Simulation summary

trigonal InNb6O11B2 [P-3m1, no. 164], face: (0 0 1) by r2SCAN -> area fraction of the dominant facet family in the Wulff shape 92 %, equilibrium crystal shape (ECS) flatness 21.93, elongation of the Wulff polyhedron 1, sphericity of the equilibrium crystal shape 0.28, area fraction of {0001} facets in the Wulff shape 92 %
monoclinic CdNa2O2 [C2/c, no. 15] by r2SCAN -> theoretical density 4.24 g/cm³, decomposition energy ΔE_d (compound minus competing phases) -2 meV per atom, cohesive energy (E_coh) 3.13 eV per atom
tetragonal ThCoN [P4_2/mmc, no. 131] by r2SCAN -> atomic volume 16.0 Å3/atom
(110)-oriented tetragonal V2NbO6 surface [P4_2/mnm, no. 136] by r2SCAN -> vacuum work function 5.24 eV
α-MoNiO4 [C2/m, no. 12] by r²SCAN+rVV10 -> compression modulus 148 GPa
HfTa2C2 [R-3m], (0001) surface by r2SCAN -> E_surf 3.12 J/m²
rhombohedral Pa3AsN4 [R-3m, no. 166] by r2SCAN -> theoretical minimum direct band gap 0.17 eV
ScSbO3 [Pnma] by r2SCAN -> atomic volume 12.8 Å3/atom
ScTh3N5 [P3m1] by HSEsol -> atomic volume 16.3 Å3/atom
monoclinic Ga20MnY11O48 [C2, no. 5] by r²SCANh -> theoretical band gap 2.35 eV
triclinic Ba7Sr6HgO28 [P-1, no. 2] by r2SCAN -> atomic volume 15.8 Å3/atom
tetragonal RuTa2 [I4/mmm, no. 139] by a learned potential, on a structure that the potential relaxed and DFT didn't -> equilibrium volume V_0 from ML force field relaxation only (no DFT relaxation) 16.36 Å3/atom, MLIP formation energy (MLIP-relaxed structure, no DFT relaxation) -0.278 eV per atom, energy relative to competing phases from a machine-learning potential, on a geometry optimized with the potential but not with DFT 52 meV per atom
tetragonal Ga3Rh2Ru2Ti2 [I4/mmm, no. 139] by r2SCAN -> ΔE_f -0.69 eV per atom
tetragonal Ga19SbAs20 [I-4, no. 82] by r²SCANh -> ΔE_f -0.41 eV per atom
monoclinic RuRe5N2 [P2/m, no. 10] by r2SCAN -> surface energy of the most stable facet and termination in the N-rich limit 1.07 J/m², electron work function for the energetically most favorable surface orientation and termination in the nitrogen-rich limit 6.28 eV
triclinic In7GeCAs7S32 [P1, no. 1] by r2SCAN -> compression modulus 21 GPa
(11-1)-oriented monoclinic SrBa2TeO6 surface [C2/m, no. 12] by HSE06, as a correction to r²SCAN+rVV10 (remark: from the mean of two faces 0.7 eV apart; about 1.3 eV less on a face of like energy) -> HSE06-calculated ionization energy (IE) 5.60 eV, HSE06 electron affinity 0.18 eV
orthorhombic MoTa5Te4 [Cmmm, no. 65] by r2SCAN -> lowest principal value of ρ_e-ph at room temperature from the r2SCAN functional 35.52 uOhm cm, resistivity anisotropy ρ_max/ρ_min (r2SCAN) 9.81, r2SCAN electron-phonon resistivity at 77 K in the Ziman approximation 9.50 uOhm cm, phonon-limited temperature coefficient of resistivity α (r2SCAN, 300 K) 0.351 % per K, Drude relaxation time at room temperature (r2SCAN) 7.9 fs, plasma energy ħω_p (r2SCAN) 3.48 eV
trigonal GaLa6Te5 [P-3m1, no. 164] by rev-vdW-DF2 -> net magnetic moment μ 0.00 Bohr magnetons per atom
rhombohedral AlCdSbSe [R3m, no. 160] by HSE06+D3 -> theoretical band gap 1.36 eV
tetragonal NbYO4 [I4_1/amd, no. 141] by HSE06 -> theoretical band gap 5.69 eV [measured: NbYO4 (C2/c): optical gap 4.4 eV (at an unstated temperature, from Tauc plots of transmittance, on a single crystal)]
orthorhombic TeSO5 [P2_12_12_1, no. 19] by r²SCAN+rVV10 -> atomic volume 13.1 Å3/atom
orthorhombic Mg3P2O8 [Cmce, no. 64] by r2SCAN -> modulus of elasticity in shear 87 GPa, elastic modulus 217 GPa
monoclinic Na2CaAl2SiO12P2 [Cc, no. 9] by r2SCAN -> theoretical density 3.10 g/cm³, decomposition energy ΔE_d (compound minus competing phases) 51 meV per atom, cohesive energy (E_coh) 5.71 eV per atom